Ti2IrCu5 (space group C222)
functional: GGA-PBEsol
remark: without LO-TO splitting
top optical phonon: 278 cm-1

V5Ga (space group #65)
functional: HSE06 hybrid DFT
remark: without LO-TO splitting
top optical phonon: 320 cm-1

TiPdGe (space group Pnma)
functional: PET-OMAD-S (machine-learned potential)
remark: without LO-TO splitting
top optical phonon: 283 cm-1

Pd2Ga3 (space group P-3m1), on the lattice of Pd2Al3
functional: HSE06 hybrid DFT
remark: without LO-TO splitting
top optical phonon: 228 cm-1

NiZrO3 (space group #148), biaxially strained by +0.5% in the (10-10) plane
functional: MACE-MPA-0 (machine-learned potential)
remark: without LO-TO splitting
top optical phonon: 618 cm-1

AgGa4AlTe8 (space group P-42m)
functional: r2SCAN meta-GGA
remark: without LO-TO splitting
top optical phonon: 312 cm-1

ScAgSeTe (space group #166), under 0.5 GPa
functional: GGA-PBEsol
remark: without LO-TO splitting
top optical phonon: 225 cm-1

V5Ru (space group Cmmm), +0.75% biaxial strain in the (100) plane
functional: PET-OMAD-S (machine-learned potential)
remark: without LO-TO splitting
top optical phonon: 303 cm-1

HfAl3 (space group Pm-3m), at 12 GPa
functional: HSE06 hybrid DFT
remark: without LO-TO splitting
top optical phonon: 371 cm-1

Hg2GeTe4 (space group I-4), +3.38% shear strain between [001] and [100]
functional: MACE-MPA-0+D3(BJ) (machine-learned potential)
remark: without LO-TO splitting
top optical phonon: 200 cm-1

33R-SiC, biaxially strained by -1% in the (11-20) plane
functional: r2SCAN meta-GGA
remark: without LO-TO splitting
top optical phonon: 989 cm-1
measured: unstrained SiC (3-layer polytype, F-43m): highest zone-centre phonon 795 cm⁻¹ (Raman)

Pb5S2Se2Te (space group #160), +2% strain applied along the [0001] axis
functional: GGA-PBEsol
remark: without LO-TO splitting
top optical phonon: 218 cm-1

CeFeGe3 (space group #107)
functional: r2SCAN meta-GGA
remark: without LO-TO splitting
top optical phonon: 325 cm-1

HfGeSi2O8 (space group Immm)
functional: r2SCAN meta-GGA
remark: without LO-TO splitting
top optical phonon: 942 cm-1

Mo2CuAl9 (space group #149)
functional: GGA-PBEsol
remark: without LO-TO splitting
top optical phonon: 392 cm-1

KNaGe2H6 (space group #6)
functional: GGA-PBEsol
remark: without LO-TO splitting
top optical phonon: 1714 cm-1

BaGa (space group #166), +3% strain applied along the [11-20] axis
functional: DFT-LDA
remark: without LO-TO splitting
top optical phonon: 223 cm-1

LuSbO4 (space group P2/c)
functional: PET-OMAD-S (machine-learned potential)
remark: without LO-TO splitting
top optical phonon: 690 cm-1

HfTi3O8 (space group #21)
functional: r2SCAN meta-GGA
remark: without LO-TO splitting
top optical phonon: 843 cm-1

In2GaPSb2 (space group #156)
functional: r2SCAN meta-GGA
remark: without LO-TO splitting
top optical phonon: 314 cm-1

HfZrSnS6 (space group #149)
functional: r2SCAN+D3(BJ)
remark: without LO-TO splitting
top optical phonon: 333 cm-1

WMoAl2 (space group #47)
functional: optB88-vdW
remark: without LO-TO splitting
top optical phonon: 371 cm-1

CdAl2O4 (space group #62)
functional: GGA-PBEsol
remark: without LO-TO splitting
top optical phonon: 739 cm-1

K2Te (space group #225), +3% strain applied along the [001] axis
functional: GGA-PBEsol
remark: without LO-TO splitting
top optical phonon: 111 cm-1

Y3As2Bi (space group #164), biaxially strained by -0.8% in the (0001) plane
functional: GGA-PBEsol
remark: without LO-TO splitting
top optical phonon: 202 cm-1

NiAgPb4 (space group P4/mmm)
functional: HSE06 hybrid DFT
remark: without LO-TO splitting
top optical phonon: 123 cm-1

ZrPd2Zn (space group I4/mmm)
functional: HSE06 hybrid DFT
remark: without LO-TO splitting
top optical phonon: 211 cm-1

Zr2Co2Sn (space group #65)
functional: MACE-MPA-0 (machine-learned potential)
remark: without LO-TO splitting
top optical phonon: 228 cm-1

AuCu4Sn (space group F-43m)
functional: HSEsol
remark: without LO-TO splitting
top optical phonon: 314 cm-1

Rb2TiCl6 (space group #164)
functional: GGA-PBEsol
remark: without LO-TO splitting
top optical phonon: 324 cm-1

Al2SnTe (space group #122)
functional: DFT-LDA
remark: without LO-TO splitting
top optical phonon: 348 cm-1

Au2HgGeS2Se2 (space group #5)
functional: r2SCAN meta-GGA
remark: without LO-TO splitting
top optical phonon: 382 cm-1